Simulation summary

PBE gives T2-Al$_{2}$C$_{2}$Mg (+2% strain along [11$\bar{2}$0], no Poisson relaxation) an energy relative to the unstrained cell of 4.476 meV/atom and a uniaxial stress, positive in tension of 6.202 GPa.
PBEsol predicts that AlBaHSi (space group P3m1) has a calculated smallest direct gap of 1.173 eV.
In the lab, Ta (Im-3m) shows a volume of 18.06 Å³/atom (diffraction). PBE gives Ta (space group Im-3m) a volume of 18 Å³ per atom.
PBE predicts that AlGaInP$_{3}$ (space group Imm2) has a volume of 23 Å³ per atom.
Experiment gives HgS (cinnabar, P3121) a longitudinal speed of sound of 2.4 km/s and a transverse speed of sound of 1.27 km/s. PET-OMAD-S (machine-learned potential) gives wurtzite mercury sulfide a shear modulus (Hill average) of 13.30 GPa, a Young's modulus (Hill average) of 37.07 GPa, an energy relative to the zinc blende structure of -1.10 meV/atom, a Poisson's ratio (Hill average) of 0.394, a longitudinal speed of sound in a polycrystal of 3.156 km/s and a transverse speed of sound in a polycrystal of 1.320 km/s.
LDA gives Al$_{2}$AsSb (space group P$\bar{4}$m2) (uniaxial strain ε = -2.4% along [001]) a calculated smallest direct gap of 0.620 eV.
r²SCAN predicts that CsCl-type GaRu (under 1.5 GPa pressure) has a density of states within about 0.2 eV of the Fermi level of 0.843 states/eV per atom and a mean Fermi velocity of 5.005 10⁵ m/s.
PBEsol gives FeHfSi (space group Pnma) (fixed HfPdSi cell) a density of states within about 0.4 eV of the Fermi level of 0.906 states/eV per atom.
PBEsol gives C$_{3}$Hf$_{2}$Ti (space group P$\bar{3}$m1) (fixed Ta$_{2}$TiC$_{3}$ cell) a resistivity at 300 K of 11 μΩ cm.
When ZnS (F-43m) is measured, the volume is 19.84 Å³/atom (diffraction). PBE+D3 predicts that zinc-blende ZnS has a volume of 20 Å³ per atom.
r²SCAN gives GeSiW (space group Fdd2) a volume of 14 Å³ per atom.
Experimentally, unstrained InSb (zinc blende, F-43m) has a highest zone-centre phonon of 180 cm⁻¹ (Raman spectroscopy). PBEsol gives InSb (space group F-43m) (on the lattice of GaSb) (remark: without LO-TO splitting) a highest zone-center phonon frequency of 223 cm⁻¹.
PBEsol on HSE06 bands with spin–orbit coupling gives AlBP$_{2}$ (space group R3m) ((11$\bar{2}$0)-plane biaxial strain: -1.5%) (remark: doubtful) an electron mobility at 300 K (in the strained plane, on average) of 569.6 cm²/(V s), a hole mobility at 300 K (mean over directions) of 421.2 cm²/(V s) and a hole mobility at 300 K (in the strained plane, on average) of 474.2 cm²/(V s).
PBEsol gives OSTi (space group P2$_{1}$3) (fixed ZrOS cell) a mean electron effective mass of 1.63 electron masses.
PET-OMAD-S (machine-learned potential) predicts that AsGaLi (space group P6$_{3}$/mmc) (remark: without LO-TO splitting) has a highest zone-center phonon frequency of 380 cm⁻¹.
PBEsol predicts that stishovite (silica) (under 4 GPa pressure) has a change in volume of -1.334 %.
PBEsol predicts that InI (space group Cmcm) has a bulk modulus of 21 GPa.
PBEsol gives B2NP (space group P-4m2) (+1% uniaxial strain along [001]) an elastic constant C33 of 503.4 GPa, an elastic constant C44 of 243.1 GPa, an energy relative to the unstrained cell of 1.196 meV/atom, a uniaxial stress, positive in tension of 4.557 GPa, a Poisson's ratio (Hill average) of 0.142 and a longitudinal speed of sound in a polycrystal of 12.63 km/s.
HSE06@PBE gives hexagonal lanthanum oxysulfide (under 2 GPa pressure) a calculated smallest direct gap of 4.895 eV.
r²SCAN gives CuInPt$_{2}$ (space group P4/mmm) a density of states within about 0.2 eV of the Fermi level of 0.259 states/eV per atom and a mean Fermi velocity of 6.655 10⁵ m/s.
Measurements on unstrained PbSe (rocksalt, Fm-3m) find a smallest direct gap of 0.29 eV (300 K, direct). GW (G₀W₀@PBEsol) gives rock-salt lead selenide (space group Fm$\bar{3}$m) (uniaxial strain ε = +1.2% along [001]) a calculated smallest direct gap of 0.623 eV.
As measured, unstrained AlP (cubic, F-43m) has a smallest direct gap of 3.6 eV (4.2 K, at Γ point). PBE+D3 predicts that B3 aluminum phosphide ((001)-plane biaxial strain: -1%) has a calculated smallest direct gap of 3.255 eV.
When TaV2 (Fd-3m) at ambient pressure is measured, the volume is 15.29 Å³/atom (diffraction). PBE gives TaV$_{2}$ Laves phase (space group Fd$\bar{3}$m) (under 6 GPa pressure) a volume of 15 Å³ per atom.
PBEsol gives C$_{4}$Hf$_{3}$Nb (space group Pm$\bar{3}$m) a transverse speed of sound in a polycrystal of 4.133 km/s and an elastic Debye temperature of 595.3 K.